DFT results

1. SrPtSi (No. 198): r2SCAN formation enthalpy -1.09 eV per atom
2. MgAl (P4/mmm): r2SCAN formation enthalpy 0.01 eV per atom
3. Mg<sub>56</sub>Si<sub>7</sub>CN<sub>48</sub> (No. 22): r2SCAN formation enthalpy -0.92 eV per atom
4. VCr<sub>2</sub>AlB<sub>4</sub> (No. 47), spin polarization neglected: r2SCAN formation enthalpy -0.55 eV per atom
5. Zn3BeS4 (P-43m): r2SCAN+rVV10 formation enthalpy -1.02 eV per atom
6. Mg<sub>4</sub>Hg<sub>4</sub>Si<sub>8</sub>P<sub>15</sub>N (No. 1): r2SCANh formation enthalpy -0.35 eV per atom
7. YTc4P2 (Cmmm): r2SCAN formation enthalpy -0.79 eV per atom
8. Ba<sub>2</sub>Si<sub>5</sub>N<sub>8</sub> (No. 31): r2SCAN formation enthalpy -1.37 eV per atom
9. AgSi<sub>29</sub>N<sub>40</sub> (No. 6): r2SCAN formation enthalpy -1.13 eV per atom
10. Ba<sub>4</sub>AlSi<sub>3</sub> (No. 25): r2SCAN formation enthalpy -0.46 eV per atom
11. Fe<sub>17</sub>Ni<sub>12</sub> (No. 217): r2SCAN formation enthalpy -0.01 eV per atom
12. LaNiZn (No. 62): r2SCAN formation enthalpy -0.35 eV per atom
13. AgSc<sub>16</sub>Mo<sub>7</sub>O<sub>48</sub> (No. 69): r2SCAN formation enthalpy -2.90 eV per atom
14. In<sub>2</sub>Ti<sub>2</sub>O<sub>7</sub> (No. 227): r2SCAN+rVV10 formation enthalpy -2.62 eV per atom
15. Fe<sub>5</sub>Ga<sub>3</sub>Ge<sub>2</sub> (No. 4): r2SCAN formation enthalpy 0.02 eV per atom
16. Hf2N (Pnnm), no spin: r2SCAN+rVV10 formation enthalpy -1.41 eV per atom
17. RuNb<sub>7</sub>Si<sub>8</sub>O<sub>32</sub> (No. 121): r2SCAN formation enthalpy -2.70 eV per atom
18. Cd15ZnO16 (Im-3m): HSE06 formation enthalpy -1.04 eV per atom
19. Sc2Ta3Ge4 (P21/c): r2SCAN formation enthalpy -0.69 eV per atom
20. Li<sub>2</sub>CuP (No. 194): r2SCAN formation enthalpy -0.64 eV per atom
21. K2NiF4-type Ca<sub>2</sub>SiO<sub>4</sub>: r2SCAN+U formation enthalpy -3.26 eV per atom; vs experiment: Ca2SiO4 (orthorhombic): formation enthalpy -2318 kJ/mol
22. FeVTe<sub>2</sub> (No. 156): r2SCAN+rVV10 formation enthalpy -0.20 eV per atom
23. Mg<sub>2</sub>V<sub>4</sub>O<sub>9</sub> (No. 9): r2SCAN+U formation enthalpy -2.64 eV per atom
24. ScB<sub>4</sub> (No. 127): LDA formation enthalpy -0.50 eV per atom
25. SrSnTeO<sub>6</sub> (No. 149): r2SCAN formation enthalpy -1.96 eV per atom
26. zircon-type BiVO<sub>4</sub>: HSE06 formation enthalpy -1.97 eV per atom
27. γ-TiCu (P4/nmm): r2SCAN formation enthalpy -0.14 eV per atom; vs experiment: formation enthalpy -22.2 kJ/mol (powder, calorimetry)
28. LaAg<sub>4</sub>Ga<sub>2</sub> (No. 65): r2SCAN formation enthalpy -0.32 eV per atom
29. ZrAsSe (No. 71): r2SCAN formation enthalpy -1.28 eV per atom
30. Mg<sub>2</sub>In<sub>2</sub>S<sub>5</sub> (No. 164): r2SCAN formation enthalpy -1.15 eV per atom
31. CaNdTe<sub>2</sub> (No. 123): r2SCAN+rVV10 formation enthalpy -1.78 eV per atom
32. Y<sub>3</sub>Ni<sub>5</sub>Al<sub>19</sub> (No. 63): r2SCAN formation enthalpy -0.53 eV per atom